Crystal	Symmetry	Case	Method	Remark	Result	experiment
TiCoPtGa	I-4m2	at 2 GPa	TM	-	volume 13.3 Å³ per atom	-
ZrMoSe4	Pmmn	-	rVV10	without LO-TO splitting	highest zone-center phonon 272 cm⁻¹	-
TlSb2O4Br	P4/mmm	-	DFT (PBEsol)	-	hole mass (harmonic mean over directions) 0.724 m_e; shear modulus (Hill average) 36.54 GPa; Young's modulus (Hill average) 94.75 GPa; elastic constant C11 163.4 GPa; elastic constant C12 110.2 GPa	-
Sr2AgGa	P4/mmm	-	DFT (PBEsol)	-	resistivity times mean free path, ρλ (along c) 14.15 10⁻¹⁶ Ω m²; Poisson's ratio (Hill average) 0.267; longitudinal speed of sound in a polycrystal 3.335 km/s; transverse speed of sound in a polycrystal 1.879 km/s; elastic Debye temperature 204.5 K	-
Pt5Cu	Cmmm	-	MACE-MPA-0 (machine-learned potential)	-	bulk modulus 234 GPa	-
GaAl2N3	Cmc21	-	hybrid DFT (HSE06)	-	calculated band gap 4.80 eV	GaAl2N3 (alloy, P63mc): band gap 4.87 eV (film, optical transmittance and reflectance)
BaAuMg2Si	I4mm	on the lattice of BaAuIn2Si	DFT (PBEsol)	-	resistivity from phonons at 300 K (in the basal plane) 22.08 μΩ cm; resistivity from phonons at 300 K (along c) 12.95 μΩ cm; electron-phonon coupling constant λ 0.270; electrons' mean free path at 300 K 10.57 nm	-
HfGe2SiO8	I-4m2	-	PET-OMat-S (machine-learned potential)	-	shear modulus (Hill average) 55.59 GPa; Young's modulus (Hill average) 150.9 GPa; elastic constant C11 296.2 GPa; elastic constant C12 53.64 GPa; elastic constant C13 133.5 GPa; elastic constant C33 409.2 GPa	-